* tetragonal NdSH [P4/nmm, #129]: LDA (VWN) largest on-site spin moment 3.088 μ_B
* cubic PbCl₂ [Fm-3m, #225], +3% axial strain along [110] at fixed cross-section: GGA-PBEsol calculated E_g 3.2 eV [experiment: PbCl2 (Pnma): band gap = 4.86 eV (probably a direct gap, at an unstated temperature, from optical spectra, on microcrystals embedded in NaCl)]
* tetragonal TaWN₂ [P4/mmm, #123]: revTPSS average DOS within approximately ±0.2 eV of the Fermi level 0.527 states/eV per atom
* tetragonal HfO₂ [P4₂/mnm, #136], in the WO₂ lattice: GGA-PBEsol mean nearest-neighbour distance 1.988 Å, average of the 6 shortest interatomic distances from the Hf site 2.002 Å
* W [Im-3m]: GGA-PBE cell volume per atom 16 Å³/atom [experiment: volume = 15.85 Å³/atom (diffraction)]
* Fe2SbBr [R-3m]: AM05 net magnetization 1.2 Bohr magnetons per atom
* SnTaVS₆, 2D slab: LDA average DOS within approximately ±0.2 eV of the Fermi level 0.511 states/eV per atom, spin polarization P close to the Fermi level 59.16 %, largest on-site spin moment 0.685 μ_B
* alpha-LiAlO₂, ε_[1-100] = +1.6%, uniaxial: vdW-DF-C09 lowest optical phonon frequency at Γ (imaginary shown as negative) 236.6 cm-1